In3GaSb2P2 (Cmm2, orthorhombic), at 4 GPa
functional: PET-OMAD-S (machine-learned potential)
lowest optical-branch frequency at the BZ center (negative for an imaginary mode): 10.38 1/cm

GaB2N2P (Cm)
functional: rev-vdW-DF2
cell volume per atom: 12.9 A^3/atom

rock-salt SnTe (Fm-3m), +2.25% biaxial strain in the (0001) plane, other dimensions held
functional: DFT (PBE)
E_strain: 7.711 meV atom⁻¹
average in-plane stress (tensile positive): 1.673 GPa

Fe2RhCo (P4/mmm, tetragonal), +2.25% shear strain between [100] and [001]
functional: vdW-DF-C09
calculated energy gap: 0.00 eV

In3GaP3Sb (Pm)
functional: DFT (PBEsol)
cell parameter a: 7.263 Å
unit-cell edge length b: 4.173 Å
c: 7.301 Å
D_calc: 5.005 g/cm3
average nearest-neighbor distance: 2.499 Å
β angle of the conventional unit cell: 109.4 deg

InP (P4/mmm, tetragonal)
functional: DFT (PBEsol)
calculated energy gap: 0.00 eV
lab value: InP (phase not stated): band gap = 1.37 eV (4 K, direct)

AgInTe2 (P-4m2, tetragonal)
functional: PET-MAD-S 1.6 (machine-learned potential)
cell volume per atom: 34.0 A^3/atom
lab value: AgInTe2 (I-42d): volume = 33.02 Å³/atom (diffraction)

Se (P3_121, trigonal)
functional: PET-MAD-S 1.6+D3(BJ) (machine-learned potential)
remark: doubtful: it relaxed to a cell whose proportions differ from the given one's by over 8%
cell volume per atom: 27.6 A^3/atom
lab value: volume = 27.26 Å³/atom (diffraction)